Calculations on Li2La2SnSi2 (Cmc2_1) with PET-OMat-S (machine-learned potential) (remark: without LO-TO splitting) yield an ω_max(Γ) of 432 cm⁻¹. Measurements on unstrained CaB6 (Pm-3m) find a volume of 10.21 Å³/atom (diffraction). Calculations on calcium hexaboride (Pm-3m) (under biaxial strain of +1.6% in the (110) plane) with PET-OMat-S+D3(BJ) (machine-learned potential) yield an average volume per atom of 10.1 Å^3/atom. Calculations on PtCuAl4 (P4/mmm) with SevenNet-l3i5 (machine-learned potential) (remark: without LO-TO splitting) yield an ω_max(Γ) of 343 cm⁻¹. Calculations on layered lithium nickelate (at a pressure of 5 GPa) with PBE yield an average volume per atom of 8.3 Å^3/atom. With WC, we obtain for Ni3PtSi4 (Pm) (+6.75% shear strain between [100] and [010]) an average DOS within approximately ±0.2 eV of the Fermi level of 0.309 states/eV per atom. With PBEsol, we obtain for ScInN2 (P4/mmm) (uniaxial [110] strain of -0.5%) (remark: doubtful) an orientationally averaged effective hole mass (harmonic average) of 0.511 m_e. Calculations on GeSi3C4 (Pmm2) (at 4 GPa) with r2SCAN yield an average DOS within approximately ±0.2 eV of the Fermi level of 0.177 states/eV per atom. Calculations on tantala (Cmmm) (uniaxial [010] strain of -1%) with PET-OMAD-S (machine-learned potential) yield an energy difference ΔE with respect to the unstrained lattice of 1.071 meV per atom and a longitudinal stress in uniaxial tension (+) or compression (−) of -2.506 GPa. With r2SCAN, we obtain for famatinite Cu3SbS4 (I-42m) (+1.5% biaxial strain in the (001) plane) a strain perpendicular to the (001) plane of -1.954 %. Calculations on V2Ir3Cu3 (P-4m2) with PBEsol yield an a of 3.687 Å, a cell parameter along the c axis of 7.543 Å, a volumetric mass density of 14.07 g/cm^3, an average nearest-neighbor distance of 2.591 Å, a shortest V–X distance (X in the first shell) of 2.574 Å and a first-shell V bond distance (max.) of 2.703 Å. Calculations on NaSr2OsS6 (Fm-3m) with PBEsol yield an average DOS within approximately ±0.2 eV of the Fermi level of 0.877 states/eV per atom. In the lab, unstrained Sr2TiO4 (I4/mmm) shows a volume of 13.58 Å³/atom (diffraction). Calculations on Ruddlesden-Popper strontium orthotitanate (I4/mmm) (uniaxial [100] strain of +2%) with rigid-ion Morse (force field) yield an average volume per atom of 14.0 Å^3/atom. In experiments on InN (P63mc), the volume is 15.39 Å³/atom (diffraction). Calculations on B1 indium(III) nitride with PBE yield an average volume per atom of 13.0 Å^3/atom. With PBEsol, we obtain for Mg2Cd2HgS5 (R3m) an average volume per atom of 24.0 Å^3/atom. With PBEsol, we obtain for Li2ScTa (Pmm2) (uniaxial [100] strain of +1.5%) (remark: doubtful: the average over energy may be far from the value at the Fermi level itself, and can even change the other way) an average DOS within approximately ±0.2 eV of the Fermi level of 0.797 states/eV per atom. With PBE, we obtain for NbMn2 Laves phase an average DOS within approximately ±0.4 eV of the Fermi level of 1.470 states/eV per atom, an electron spin polarization in an energy window around EF of 0.50 % and a highest spin magnetic moment among all atomic sites of 0.581 μB. Calculations on AlB3N4 (Pmm2) (at a pressure of 2 GPa) with optB88-vdW yield a me* of 0.76 m_e. With LDA, we obtain for Sc2ZrAs2Se2 (Pmmm) (under biaxial strain of +2% in the (001) plane) a computed E_gap of 0.00 eV. With PBEsol, we obtain for samarium oxychloride (P4/nmm) (+1.6% biaxial (110) strain at constant perpendicular cell length) an average DOS within approximately ±0.2 eV of the Fermi level of 2.431 states/eV per atom, an electron spin polarization in an energy window around EF of 100 %, a highest spin magnetic moment among all atomic sites of 4.983 μB, an energy difference ΔE with respect to the unstrained lattice of 4.851 meV per atom and an average in-plane stress (σxx + σyy)/2 (tensile > 0) of 2.599 GPa. With LAK, we obtain for TiGe2TaO6 (P4/mmm) an average DOS within approximately ±0.2 eV of the Fermi level of 0.264 states/eV per atom. Experimentally, BN (hexagonal (layered), P63/mmc) has a smallest direct gap of 6.42 eV (film, 300 K, photocurrent excitation spectroscopy). Calculations on boron nitride (Fmm2) (uniaxial [010] strain of -1%) with HSE06@PBE yield a computed lowest direct bandgap of 5.914 eV. Calculations on NiMo2 (I4/mmm) with PBEsol yield a heat of formation of 0.21 eV per atom. Calculations on SrPb2TeO6 (Fm-3m) with SevenNet-l3i5 (machine-learned potential) yield an average volume per atom of 15.9 Å^3/atom. Calculations on BaCaSn2O6 (P4/mmm) with MACE-MPA-0+D3(BJ) (machine-learned potential) yield a compression modulus of 149 GPa.